[PBE] monoclinic InAl4BN6 (space group Cm) (remark: doubtful: it includes the strain energy of another functional's geometry): ΔHf = -0.90 eV atom⁻¹
[LDA] rhombohedral ordered ZnS0.5Te0.5 (space group R3m) (remark: doubtful: it includes the strain energy of another functional's geometry): ΔHf = -0.44 eV atom⁻¹
[MACE-MPA-0 (machine-learned potential)] MgCdZn2Te4 (space group Cm): ΔHf = -0.59 eV atom⁻¹
[PBEsol] LaAuAl3 (space group I4mm) (remark: doubtful: it includes the strain energy of another functional's geometry): ΔHf = -0.67 eV atom⁻¹
[PET-OMat-S (machine-learned potential)] tetragonal SrScSi4 (space group I-4m2): ΔHf = -0.29 eV atom⁻¹
[PET-MAD-S 1.6+D3(BJ) (machine-learned potential)] Ge4SnSiN8 (space group Pm): ΔHf = -0.29 eV atom⁻¹
[LDA] CdI2-type platinum(IV) selenide (remark: doubtful: it includes the strain energy of another functional's geometry): ΔHf = -0.41 eV atom⁻¹
[PET-OMAD-S (machine-learned potential)] CuSbS2 (space group Pnma): ΔHf = -0.30 eV atom⁻¹; vs measured: formation enthalpy = -127 kJ/mol (at 298 K, by electromotive force measurements)
[SevenNet-0 (machine-learned potential)] tetragonal hafnium(IV) silicate (space group I41/amd): ΔHf = -3.23 eV atom⁻¹; vs measured: formation enthalpy = -2050 kJ/mol (powder, 298 K, drop solution calorimetry)
[r2SCAN] orthorhombic aluminium tetraoxycarbide (space group Cmc21) (remark: doubtful: it includes the strain energy of another functional's geometry): ΔHf = -2.50 eV atom⁻¹; vs measured: formation enthalpy = -2303 kJ/mol, or -2.652 eV/atom (powder, 298.15 K, vapour pressure measurements)
[r2SCAN+D3(BJ)-ATM] orthorhombic ordered Zr0.25Hf0.75O2 (space group Cmmm) (remark: doubtful: it includes the strain energy of another functional's geometry): ΔHf = -3.77 eV atom⁻¹
[PBEsol] monoclinic FeTi2S2Se2 (space group C2/m): ΔHf = -1.12 eV atom⁻¹
[PBE] cubic Li15Si4 (space group I-43d) (remark: doubtful: it includes the strain energy of another functional's geometry): ΔHf = -0.24 eV atom⁻¹; vs measured: formation enthalpy = -436 kJ/mol (by scanning calorimetry of its transformation)
[SevenNet-l3i5 (machine-learned potential)] calcite-type titanium(III) borate: ΔHf = -2.60 eV atom⁻¹
[MACE-MPA-0+D3(BJ) (machine-learned potential)] monoclinic ordered SnSe0.75S1.25 (space group Cm), isolated sheet, 1 layer: ΔHf = -0.41 eV atom⁻¹
[PBE+D3(BJ)] Al3GaAs2Sb2 (space group Pmm2) (remark: doubtful: it includes the strain energy of another functional's geometry): ΔHf = -0.21 eV atom⁻¹
[LDA] orthorhombic HfZrNbN3 (space group Imm2) (remark: doubtful: it includes the strain energy of another functional's geometry): ΔHf = -1.93 eV atom⁻¹
[SevenNet-0 (machine-learned potential)] MoReS3Se (space group Pm) (remark: doubtful: it includes the strain energy of another functional's geometry): ΔHf = -0.57 eV atom⁻¹
[SCAN] Al2O3 (space group R3m) (remark: doubtful: it includes the strain energy of another functional's geometry): ΔHf = -3.32 eV atom⁻¹; vs measured: Al2O3 (corundum, R-3c): formation enthalpy = -1675.7 kJ/mol, or -3.4735 eV/atom (single crystal, 298.15 K, combustion calorimetry)
[PBEsol] monoclinic HfGeZrTiO8 (space group P2): ΔHf = -2.97 eV atom⁻¹
[PET-OMat-S (machine-learned potential)] MnFe2Co (space group P4mm): ΔHf = 0.00 eV atom⁻¹
[PBEsol] trigonal MgZn5S3Te3 (space group P31m): ΔHf = -0.59 eV atom⁻¹
[LDA] monoclinic NbMoSe4 (space group Cm) (remark: doubtful: it includes the strain energy of another functional's geometry): ΔHf = -0.79 eV atom⁻¹
[PBEsol] rhombohedral La3ScO6 (space group R3): ΔHf = -3.49 eV atom⁻¹
[PET-MAD-S 1.6 (machine-learned potential)] monoclinic Hf2P3I3 (space group Pm) (remark: doubtful: it includes the strain energy of another functional's geometry): ΔHf = -0.53 eV atom⁻¹
[optB88-vdW] Al5NbC6 (space group C2/m) (remark: doubtful: it includes the strain energy of another functional's geometry): ΔHf = 0.19 eV atom⁻¹
[LDA] trigonal HfTi4VN6 (space group P3m1): ΔHf = -1.99 eV atom⁻¹
[PBEsol] tetragonal lithium indium ditelluride (space group I4/mcm): ΔHf = -0.48 eV atom⁻¹
[PBE] tetragonal HfNbO4 (space group I41/amd): ΔHf = -2.83 eV atom⁻¹
[SevenNet-l3i5+D3(BJ) (machine-learned potential)] orthorhombic YAl4N5 (space group Immm): ΔHf = -1.30 eV atom⁻¹
[PBEsol] monoclinic Ru4Co2Cu2Al7 (space group Cm): ΔHf = -0.32 eV atom⁻¹
[PBEsol] SiGeCO6 (space group P2) (remark: doubtful: it includes the strain energy of another functional's geometry): ΔHf = -1.69 eV atom⁻¹